Computed values

SnPt3S8 [C2/m], biaxially strained by -2.4% in the (100) plane by r²SCAN+rVV10 → longest Pt–X distance (X = first-shell neighbor) 2.388 Å, ε_zz (z normal to the (100) plane) 3.998 %
trichromium dicarbide [Cmcm], +3% biaxial (001) strain at constant perpendicular cell length by r2SCAN → mean NN distance 1.984 Å, shortest Cr–neighbor distance in the first coordination shell 1.951 Å, longest Cr–X distance (X = first-shell neighbor) 2.201 Å
Hf2Cu2GeSiSb2 [P-4m2] by PBEsol → ΔE_f -0.36 eV/atom
Ag3InSe2 [R32] by r2SCAN → density ρ 7.413 g cm⁻³, mean NN distance 2.817 Å, lattice parameter along the a axis 6.534 Å, unit-cell edge length c 10.84 Å, average nearest-neighbor distance at the 2-coordinate In site 3.057 Å
LaPtAu2 [C2/c], +0.8% uniaxial deformation along [100] by r2SCAN → density of states within about 0.2 eV of the Fermi energy 0.366 states/eV per atom, strain energy 0.264 meV per atom, applied uniaxial stress (σ > 0 for tension) 0.530 GPa
CsKNaYCl6 [F-43m] by LDA → effective mass of electrons 0.80 m0
Y2ScAlN4 [Cmmm] by PBEsol → density ρ 5.116 g cm⁻³, mean NN distance 2.222 Å, lattice parameter along the a axis 6.504 Å, b-axis lattice constant 9.401 Å, unit-cell edge length c 3.246 Å, average nearest-neighbor distance at the 6-coordinate Al site 2.291 Å
CdAs2 [I4122], +2% biaxial strain in the (110) plane by mBEEF → calculated lowest direct band-gap energy E_dir 1.081 eV
SrPdH6 [R-3m], on the lattice of SrNiH6 by r2SCAN → 50th-percentile optical transition energy 5.008 eV
ZrHfGaC [P3m1], keeping the ZrNbGaC lattice by HSE06 → calculated electronic band gap 0.00 eV
B2PAs [P3m1], biaxially strained by +2.4% in the (0001) plane by PBEsol → strain energy 18.08 meV per atom, half-trace of the in-plane stress tensor (compression negative) 9.216 GPa
Mg3Hg2SeTe4 [R3m], biaxially strained by +2% in the (0001) plane by HSE06 → average volume per atom 33.7 Å3/atom
lithium niobate-type magnesium titanium trioxide, biaxially strained by -2% in the (0001) plane by r2SCAN → effective mass of electrons 1.85 m0
Co3IrNi2 [P2/m] by PET-OMat-S (machine-learned potential) (remark: without LO-TO splitting) → highest Γ-point phonon frequency 272 cm-1
EuNiPb3 [I4mm] by PET-OMat-S (machine-learned potential) (remark: without LO-TO splitting) → highest Γ-point phonon frequency 185 cm-1
SrCu2GeSe4 [P3_221] by r2SCAN → calculated electronic band gap 0.86 eV
Ba2Mn2Rh2As3P [C2], at 4.5 GPa by PBEsol → density of states within about 0.2 eV of the Fermi energy 0.536 states/eV per atom
Ba6CdBiSb [P-6] by r²SCAN+D3(BJ) → density of states within about 0.2 eV of the Fermi energy 0.517 states/eV per atom
BaZnPb2 [I4/mmm], +1% uniaxial strain along [110] by r2SCAN → average strain perpendicular to the loading direction -0.306 %
CoIr5Si3 [I-4m2] by PBEsol → density of states within about 0.2 eV of the Fermi energy 0.968 states/eV per atom, G_Hill 69.04 GPa, E_VRH 190.1 GPa, C11 347.3 GPa, C12 257.8 GPa, C13 169.7 GPa
Ta6HfRu [Cmmm] by PBEsol → density of states within about 0.4 eV of the Fermi energy 0.996 states/eV per atom, energy relative to the I4/mmm ordering -18.49 meV per atom
alpha-TiAu, -1.6% uniaxial deformation along [001] by PBEsol+DMFT → largest lasting magnetic moment of any d shell in the paramagnetic regime 0.095 μB, maximum short-time (τ = 0) d-shell moment 1.660 μB, quasi-particle mass in units of the bare band mass 1.161
wolframite-type MgWO4 [P2/c], +1% biaxial strain in the (001) plane by HSE06 → calculated lowest direct band-gap energy E_dir 4.952 eV, directional harmonic mean hole mass ⟨1/m_h*⟩⁻¹ 2.403 m0, strain energy 1.463 meV per atom, half-trace of the in-plane stress tensor (compression negative) 2.503 GPa; vs experiment: unstrained MgWO4 (wolframite, P2/c): band gap 4.06 eV (direct, optical absorption)
YScTi4Co2 [Pm] by r2SCAN → shortest Ti–neighbor distance in the first coordination shell 2.388 Å, longest Ti–X distance (X = first-shell neighbor) 2.417 Å
Ti4CrFe3 [P4/mmm] by r2SCAN → calculated electronic band gap 0.00 eV
carbon bisulfide [P4_2/mnm] by LDA (remark: without LO-TO splitting) → highest Γ-point phonon frequency 1527 cm-1; vs experiment: CS2 (Cmce): highest zone-centre phonon 1530 cm⁻¹ (ATR infrared)
P4SO6 [P2_1/c] by r²SCAN+D3(BJ) → directional harmonic mean hole mass ⟨1/m_h*⟩⁻¹ 1.037 m0
Mn2Mo3Pt2Ni3 [P4/mmm], on the lattice of Mn2Fe3Pt2Ni3 by PET-OMat-S (machine-learned potential) → C44 177.2 GPa, Poisson's ratio from the Hill-averaged bulk and shear moduli 0.287, longitudinal wave velocity of the polycrystalline aggregate 5.578 km/s, polycrystalline shear wave velocity 3.048 km/s, Θ_D (elastic) 432.7 K
zinc monoselenide [R-3m] by rev-vdW-DF2 → ΔE_f -0.54 eV/atom; vs experiment: ZnSe (F-43m): formation enthalpy -163 kJ/mol (298 K)
La4PdPt3Si4 [C2] by mBEEF → density of states within about 0.4 eV of the Fermi energy 0.607 states/eV per atom
La2CdO4 [Cmce] by PBEsol → average volume per atom 15.8 Å3/atom
Hf2Mn [I4/mmm] by PET-OMat-S (machine-learned potential) → wavenumber of the lowest-lying optical phonon at the Brillouin zone centre (negative if imaginary) 82.90 cm-1